Simulation summary

PbSnO3 [P4mm] by GGA-PBEsol => mean electron effective mass 0.27 electron masses
rhombohedral ordered Zr₀.₅Ti₀.₅Ge [R-3m], uniaxial strain ∥ [0001]: +0.8% by rev-vdW-DF2 => density of states within about 0.2 eV of the Fermi level 0.280 states/eV per atom, energy relative to the unstrained cell 0.216 meV/atom, uniaxial stress, positive in tension 0.331 GPa
trigonal Rb₄PtPdC₄ [P-3m1] by GGA-PBEsol (remark: doubtful) => hole mass (harmonic mean over directions) 0.515 m_e
monoclinic MoW₂GeSi₅ [Cm] by GGA-PBEsol => density of states within about 0.2 eV of the Fermi level 0.100 states/eV per atom
rock-salt InN [Fm-3m] by GFN1-xTB (tight binding) => longitudinal speed of sound in a polycrystal 5.428 km/s, transverse speed of sound in a polycrystal 3.106 km/s, elastic Debye temperature 422.8 K [lab value: InN (P63mc): Debye temperature 660 K (298 K)]
monoclinic IrNiGeSi [Pm] by r2SCAN meta-GGA => density of states within about 0.2 eV of the Fermi level 0.222 states/eV per atom
SnSSe, two-dimensional crystal, constrained to the TiSSe lattice by GGA-PBEsol (remark: doubtful) => electron affinity 4.5 eV
rhombohedral ordered Hf₀.₂₅Zr₀.₇₅Se₂ [R-3m], strained +3.6% in shear between [0001] and [1-100] by r2SCAN meta-GGA => density of states within about 0.4 eV of the Fermi level 0.311 states/eV per atom, energy relative to the unstrained cell 2.985 meV/atom, shear stress 1.182 GPa
tetragonal Tl₂FBr [P4/mmm] by SevenNet-0 (machine-learned potential) => volume 32 Å³ per atom
hexagonal CaZnGeBi₂ [P-6m2] by DFT-LDA => density of states within about 0.2 eV of the Fermi level 0.435 states/eV per atom
HfZrO4 [P-4m2], -0.5% biaxial strain in the (110) plane by GW (G0W0@PBE) => calculated smallest direct gap 5.886 eV
Ni4GeSn [P-6m2], at 5 GPa by r2SCAN meta-GGA => change in volume -2.611 %
ordered GeS₀.₅Se₀.₅, two-dimensional crystal by PBE0@PBE => calculated band gap 2.0 eV
rhombohedral BaTi₂HfO₆ [R32] by GGA-PBE => net magnetic moment 0.2 μB per atom
trigonal GeSi₅ [P31m] by GFN1-xTB (tight binding) => volume 22 Å³ per atom
γ-TiCu, uniaxial strain ∥ [110]: -0.75% by WC => density of states within about 0.2 eV of the Fermi level 0.620 states/eV per atom, mean Fermi velocity 3.856 10⁵ m/s
orthorhombic ordered Ge₀.₅Si₀.₅O₂ [Cmmm], +1% (100) biaxial strain by GGA-PBEsol => longest distance from Si to its first shell of neighbours 1.815 Å, strain normal to the (100) plane -0.355 %
rhombohedral ordered MnZr₀.₅Ti₀.₅O₃ [R3], -0.75% (0001) biaxial strain by LAK => net magnetic moment 0.0 μB per atom
Fe2PtPd [Pmmm] by GGA-PBEsol => volume 13 Å³ per atom
rhombohedral CoNi [R-3m] by DFT-LDA => net magnetic moment 1.1 μB per atom [lab value: CoNi (alloy, Fm-3m): saturation moment per atom 1.235 μB (magnetic induction)]
MnP-type PdSi [Pnma] by LAK => calculated band gap 0.0 eV [lab value: band gap 0 eV (B31, a metal, no gap)]
monoclinic ZnC₂Se₂ [Pc] by GGA-PBEsol => volume 15 Å³ per atom
orthorhombic CsB₂C₆ [Amm2], uniaxial strain ∥ [010]: -0.8% by GGA-PBE => volume 16 Å³ per atom
monoclinic KAu₃S₂ [C2/m], uniaxial strain ∥ [001]: +1.5% by r2SCAN meta-GGA => lattice constant a 17.91 Å, lattice constant b 4.416 Å, lattice constant c 8.849 Å, density 7.298 g/cm³, mean distance to the nearest neighbour 2.471 Å, shortest distance from S to its first shell of neighbours 2.307 Å